Formula & Symmetry & Case & Method & Remark & Result & observed \\
\hline
PrNiSi2(110) surface & Cmcm & without spin polarization & PBEsol & - & surface energy per unit area 1.56 J m-2 & - \\
Tb2Sn2O7 & Fd-3m & - & HSE06 & 4f levels left out & calculated lowest direct bandgap 4.54 eV; calculated band gap including spin-orbit coupling 4.53 eV & - \\
Ag2GaBS4 & I-4 & - & r2SCAN+rVV10 & - & calculated energy band gap 2.14 eV & - \\
ZrAsSe & Immm & - & r2SCAN & - & total magnetic moment per atom 0.00 μB per atom & - \\
Sr11Sb10 & Immm & - & r2SCAN+rVV10 & - & ρ_calc 5.07 g/cc; E_compound − E_competing phases 4 meV/atom; crystal binding energy relative to isolated atoms 3.55 eV/atom; density of states at the Fermi level 0.15 per eV per atom & - \\
LiHf2N3 & Cmcm & - & r2SCANh & - & calculated lowest direct bandgap 1.54 eV; calculated band gap including spin-orbit coupling 1.52 eV; ρ_calc 8.38 g/cc; E_compound − E_competing phases 122 meV/atom & - \\
beta-ZrSi & Cmcm & - & r2SCAN & - & atomic volume 17.6 A^3/atom & volume 17.49 Å³/atom (diffraction) \\
AgMg2GaS4 & Pmn21 & Vac_Ag[0] center & r2SCAN+rVV10 & - & vacancy-induced change in total magnetic moment 0.00 Bohr magnetons & - \\
Sr3InAs3 & Cmce & - & r2SCAN & - & calculated energy band gap 0.91 eV & - \\
Ba3InO(211) surface & Pm-3m & - & r2SCAN & - & surface energy per unit area 0.49 J m-2 & - \\
ZnMnGeO4 & Pnma & - & HSE06 & - & static relative permittivity 10.7 & - \\
Nb4ZnGaC2(0001) surface & P-6m2 & - & r2SCAN & - & r²SCAN ΔE_ads(F) -2.267 eV & - \\
MgHgSn2P4 & I-4 & - & evGW0 & - & calculated energy band gap 1.38 eV & - \\
SrGaAlTe4 & P4/nbm & - & HSE06 & - & calculated energy band gap 1.56 eV & - \\
Y2Ir3Ge5 & Ibam & - & r2SCAN & - & total magnetic moment per atom 0.00 μB per atom & - \\
alpha-CuV2O6 & - & - & r2SCAN+rVV10 & - & energy of the lowest non-ferromagnetic order relative to the ferromagnetic state -10.4 meV per magnetic atom & - \\
MgGeTeO6 & P-31c & - & HSE06 & - & calculated lowest direct bandgap 4.84 eV & - \\
Tl2ZrO3 & P21/m & - & G0W0 from r2SCAN & - & calculated electronic energy gap E_g in the G0W0 approximation 2.52 eV & - \\
ScVGe & I4/mmm & - & r2SCAN+rVV10 & - & largest site-resolved magnetic moment 1.76 Bohr magnetons; volume magnetization μ_0M 0.00 T; absolute DOS spin polarization at E_F 0.00 %; energy of the lowest non-ferromagnetic order relative to the ferromagnetic state -142 meV per magnetic atom & - \\
Zr3PbC2 MAX phase & - & - & r2SCAN & - & heat of formation -0.90 eV/atom & - \\
LaMg2ZnP3 & P63/mmc & - & HSE06 & - & calculated lowest direct bandgap 2.02 eV; calculated band gap including spin-orbit coupling 1.08 eV & - \\
BiAs3Te6 & R3m & - & HSE06+D3 & - & total magnetic moment per atom 0.00 μB per atom & - \\
Ta2Cr3Si & P63/mmc & (11-23) surface, no spin & r2SCAN & - & surface energy per unit area 3.50 J m-2 & - \\
InAlP2 & P-4m2 & O_i center & r2SCAN, against HSE06's band edges & - & acceptor transition level relative to the valence band maximum 1.68 eV; trap depth of the deepest defect level, relative to the nearest band edge 0.59 eV & - \\